LDA predicts that cubic titanium phosphide (TiP) (No. 225) (initial structure: rock salt) has an energy of formation of -1.24 eV/atom. In experiments on TiP (P63/mmc), the formation enthalpy is -282.8 kJ/mol (298 K, relative to red phosphorus).

MACE-MPA-0+D3(BJ) (machine-learned potential) predicts that rhombohedral barium titanate (No. 160) has an energy of formation of -3.32 eV/atom. As measured, BaTiO3 (P4mm) has a formation enthalpy of -1660 kJ/mol (298 K, Barin's thermochemical tables).

SevenNet-0 (machine-learned potential) predicts that rhombohedral GaScO₃ (No. 160) has an energy of formation of -2.49 eV/atom.

rev-vdW-DF2 gives YGe2InTe5 (P3m1) an energy of formation of -0.49 eV/atom.

PBE predicts that ErDyMnB2 (Pnma) has an energy of formation of -0.09 eV/atom.

PBE predicts that rhombohedral ordered Ti₀.₄Zr₀.₆N (No. 166) has an energy of formation of -1.68 eV/atom.

LDA predicts that Ba2InSbSe5 (Cmc21) (remark: doubtful: it includes the strain energy of another functional's geometry) has an energy of formation of -1.19 eV/atom.

rev-vdW-DF2 gives rhombohedral SnBiSbTe₄ (No. 160) an energy of formation of -0.21 eV/atom.